Simulation summary

RuIrO4 (space group Cmmm), -2.25% biaxial strain in the (100) plane
functional: LDA (VWN)
electronic DOS in a window of about ±0.2 eV centered on the Fermi energy: 0.466 states/eV per atom

MnVN2 (space group R-3m), -1% uniaxial strain along [11-20]
functional: PBE
mean atomic volume: 9 Å³/atom

InTe (space group Fm-3m), -1% biaxial strain in the (001) plane
functional: SevenNet-0 (machine-learned potential)
remark: without LO-TO splitting
highest phonon wavenumber at q = 0 (without LO–TO splitting): 62 cm⁻¹

Mo2VN3 (space group Pmn21)
functional: PBE
mass per unit volume: 8.132 g cm⁻³
mean distance to the closest neighbouring atom: 2.125 Å
unit-cell parameter a: 2.840 Å
lattice parameter b: 8.337 Å
c lattice constant: 4.914 Å
average distance from the Mo site to its 6 nearest neighbors: 2.159 Å

AuAgZn2 (space group Fm-3m), +1.6% biaxial strain in the (001) plane
functional: SevenNet-l3i5 (machine-learned potential)
remark: without LO-TO splitting
highest phonon wavenumber at q = 0 (without LO–TO splitting): 140 cm⁻¹

MoSeTe (space group P-6m2), -2% biaxial strain in the (0001) plane
functional: r2SCAN
theoretical band gap: 0.6 eV

InLiSeTe (space group I2$_1$2$_1$2$_1$, #24), (001) in-plane biaxial strain of -0.75%
functional: PBE
unit-cell parameter a: 6.141 Å
lattice parameter b: 6.330 Å
c lattice constant: 12.41 Å
mass per unit volume: 4.521 g cm⁻³
mean distance to the closest neighbouring atom: 2.645 Å
shortest Li–neighbor distance in the first coordination shell: 2.580 Å

scandium copper sulfide (ScCuS$_2$) (space group P3m1, #156)
functional: SCAN
mean atomic volume: 18 Å³/atom
expt.: volume 18.40 Å³/atom (diffraction)

alpha-GeTe (space group R3m), -1.5% biaxial strain in the (11-20) plane, other dimensions held
functional: PBEsol
mean distance to the closest neighbouring atom: 2.809 Å
shortest Te–neighbor distance in the first coordination shell: 2.809 Å
longest Te bond length in the first coordination shell: 3.083 Å

NaCO2 (space group P21/c), +0.5% uniaxial strain along [010]
functional: WC
mean atomic volume: 12 Å³/atom
expt.: unstrained NaCO2 (P21/c): volume 11.92 Å³/atom (295 K, diffraction)

BrGaS, free-standing 2D crystal
functional: vdW-DF-cx
electron affinity χ: 4.8 eV

AsBiFeS (space group P4/nmm, #129)
functional: PBEsol
electronic DOS in a window of about ±0.2 eV centered on the Fermi energy: 0.564 states/eV per atom
spin polarization near the Fermi level: -40.12 %
largest on-site spin moment: 2.224 μB

GeO$_8$Si$_2$Zr (space group I-4, #82)
functional: LDA
remark: doubtful: it includes the strain energy of another functional's geometry
formation energy: -3.0 eV per atom

platinum lithium germanide (PtLiGe$_2$) (space group Pnnm, #58)
functional: SevenNet-l3i5 (machine-learned potential)
formation energy: -0.4 eV per atom

hafnium tin selenide (HfSn$_3$Se$_8$) (space group I-42m, #121)
functional: PBEsol
unit-cell parameter a: 6.394 Å
c lattice constant: 14.64 Å
mass per unit volume: 6.472 g cm⁻³
mean distance to the closest neighbouring atom: 2.639 Å
shortest Se–neighbor distance in the first coordination shell: 2.588 Å
longest Se bond length in the first coordination shell: 3.106 Å

BiSb5Se9, sheet, +0.8% uniaxial strain in its plane, at right angles to a shortest lattice vector
functional: HSE06@PBE
theoretical direct gap E$_g$,dir: 1.261 eV

lutetium scandium tantalum oxide (LuScTa$_2$O$_8$) (space group Cm, #8)
functional: PBEsol
remark: doubtful
average electron effective mass: 1.91 m₀

monoclinic Re4Se3Te5 (space group Pm)
functional: rev-vdW-DF2
mean atomic volume: 24 Å³/atom

MgZnO2 (space group P3m1), P3m1 order with 17% unlike pairs
functional: rigid-ion Morse (force field)
mean atomic volume: 12 Å³/atom

β-cristobalite silicon(IV) oxide (space group I-42d, #122), +1.5% equibiaxial strain in (001), other strain components zero
functional: PBE
lowest ω$_{opt}$(Γ) (< 0 if imaginary): 108.3 cm⁻¹
average electronic part of the relative permittivity: 2.167
static refractive index n(0) averaged over directions: 1.472
Δn (n$_e$ − n$_o$): 0.000
expt.: unstrained SiO2 (amorphous): electronic permittivity 2.13 (293 K, square of refractive index); unstrained SiO2 (quartz, P3121): refractive index 1.542 (red light), size of the birefringence 0.0091 (single crystal, at 589 nm, positive uniaxial)

rocksalt chromium(III) nitride (space group Fm-3m, #225)
functional: PBE
remark: not the ground state
θ$_D$ from the mean sound velocity: 648.8 K

rocksalt stannous selenide (space group Fm-3m, #225), +2.4% equibiaxial strain in (110), other strain components zero
functional: LDA
remark: doubtful: so small a gap may close between the k-points
theoretical band gap: 0.0 eV
expt.: unstrained SnSe (Pnma): band gap 0.88 eV (polycrystal, 95% dense, UV-Vis-NIR reflectance)

MgP$_2$SZn$_3$ (space group P4/mmm, #123)
functional: r2SCAN
formation energy: -0.2 eV per atom

SnSi3Ge4 (space group Amm2), -1.2% uniaxial strain along [010]
functional: PBEsol
strain energy per atom: 1.370 meV atom⁻¹
uniaxial stress σ (positive in tension): -1.534 GPa